PBE predicts that cubic perovskite CsCdF3 (space group Pm-3m) (remark: doubtful) has a reciprocal of the direction-averaged inverse hole effective mass of 1.038 m_0.
r²SCAN+D3(BJ) predicts that SnMgO2 (space group P4mm) (at 4 GPa) has an a of 3.772 Å, a c lattice constant of 4.273 Å, a volumetric mass density of 4.780 g/cm³, a nearest-neighbor distance averaged over all atoms of 2.022 Å, a shortest center-to-vertex distance in the Mg coordination polyhedron of 1.975 Å and a longest Mg bond length in the first coordination shell of 1.975 Å.
PET-OMAD-S (machine-learned potential) predicts that zinc blende SnC (space group F-43m) (remark: without LO-TO splitting) has a highest Γ-point phonon frequency of 553 cm⁻¹.
PBEsol gives Lu<sub>2</sub>Ni<sub>12</sub>P<sub>7</sub> (space group P-6) ((0001) in-plane biaxial strain of +1.5%) an ε<sub>⊥</sub> (normal to the (0001) plane) of -1.539 %.
PBE gives GdH3O3 (space group P63/m) (+0.5% biaxial strain in the (0001) plane) a mean atomic volume of 9.3 Å^3/atom. When unstrained GdH3O3 (P63/m) is measured, the volume is 9.00 Å³/atom (diffraction).
PBE gives LuYAl2O6 (space group P4/mmm) a mean atomic volume of 10.0 Å^3/atom.
HSE06 gives HfPtS<sub>2</sub>Se<sub>2</sub> (space group P2/m) a calculated VBM–CBM gap of 1.01 eV.
r²SCAN+D4 predicts that willemite-II Si<sub>3</sub>N<sub>4</sub> (remark: doubtful: it includes the strain energy of another functional's geometry) has a formation energy of -1.30 eV/atom. When Si3N4 (β, P63) is measured, the formation enthalpy is -827.8 kJ/mol.
AM05 predicts that cotunnite-type SrCl<sub>2</sub> has a mean atomic volume of 25.8 Å^3/atom. As measured, SrCl2 (Fm-3m) has a volume of 28.30 Å³/atom (diffraction).
PBE0@PBE gives hexagonal Ge<sub>2</sub>Sb<sub>2</sub>Te<sub>5</sub> (space group P-3m1) (uniaxial strain ∥ [1-100]: +2%) a calculated E<sub>g</sub>^dir of 0.923 eV. Experimentally, unstrained Ge2Sb2Te5 (hexagonal, P-3m1) has an optical gap of 0.5 eV.
LDA predicts that Li<sub>6</sub>TeO<sub>6</sub> (space group R-3) ((0001) in-plane biaxial strain of +3.6%) (remark: doubtful) has a reciprocal of the direction-averaged inverse hole effective mass of 6.212 m_0.
SevenNet-0 (machine-learned potential) gives Ca<sub>2</sub>LaSiP (space group P4mm) a mean atomic volume of 32.7 Å^3/atom.
PBE gives a two-dimensional crystal of KBr an IP of 6.04 eV.
MACE-MPA-0+D3(BJ) (machine-learned potential) predicts that MgSiO<sub>3</sub> (space group R32) has a B<sub>0</sub> of 215 GPa. Measurements on MgSiO3 (GdFeO3-type perovskite, Pnma) find a bulk modulus of 254 GPa (isothermal, from high-pressure compression).
PET-OMat-S (machine-learned potential) predicts that CeCrAsS (space group P4/nmm) has a B<sub>0</sub> of 40 GPa.
MACE-MPA-0 (machine-learned potential) predicts that gray tin (Sn) ((111) in-plane biaxial strain of +1%) has a strain energy per atom of 1.080 meV per atom and an average in-plane stress (tensile positive) of 0.474 GPa.
LDA gives fcc Ni a Θ<sub>D</sub> (elastic) of 521.7 K. Experimentally, it has a Debye temperature of 450 K (calorimetric, low-temperature limit).
PET-MAD-S 1.6 (machine-learned potential) gives TiNbGe2Si2 (space group C2) (+1% uniaxial strain along [100], other dimensions held) a strain energy per atom of 1.193 meV per atom and a σ (uniaxial, tension positive) of 2.510 GPa.
PBEsol gives Cu<sub>2</sub>CoAl (space group P3m1) (in the Ir<sub>2</sub>CoAl lattice) a near-Fermi-level density of states (DOS, window half-width ≈ 0.2 eV) of 0.773 states/eV per atom, a mean Fermi velocity ⟨v<sub>F</sub>⟩ of 3.100 10⁵ m/s, a degree of spin polarisation around E<sub>F</sub> of -44.27 %, an orientationally averaged unscreened plasma frequency of 5.052 eV, an in-plane Drude plasma frequency of 4.890 eV and a Drude plasma frequency for light polarized along c of 5.362 eV.
r²SCAN gives a two-dimensional crystal of TaTeSe (uniaxial strain of +0.8% in the sheet plane, transverse to the shortest primitive vector) a near-Fermi-level density of states (DOS, window half-width ≈ 0.2 eV) of 0.843 states/eV per atom, a strain energy per atom of 0.478 meV per atom and a uniaxial stress as force per unit width (positive for tension) of 0.662 N/m.
PET-MAD-S 1.6 (machine-learned potential) gives In2BAl2As5 (space group R3m) a frequency of the lowest Γ-point optical mode (negative values denote imaginary frequencies) of 39.01 cm⁻¹.
PBE predicts that ordered Na<sub>1.5</sub>Li<sub>0.5</sub>ZnS<sub>2</sub> (space group Imm2) (uniaxial strain ∥ [100]: +2.4%) has an average electron effective mass of 0.23 m_0.
PBEsol predicts that In2Ga8As5Sb5 (space group Cm) (+2% biaxial strain in the (001) plane) has an a of 35.27 Å, a unit-cell edge length b of 4.317 Å, a c lattice constant of 7.207 Å, a volumetric mass density of 5.379 g/cm³, a nearest-neighbor distance averaged over all atoms of 2.545 Å and a shortest center-to-vertex distance in the As coordination polyhedron of 2.460 Å.
PBE predicts that Nd<sub>2</sub>Mn<sub>2</sub>SiS<sub>8</sub> (space group Cmcm) has a formation energy of -1.40 eV/atom.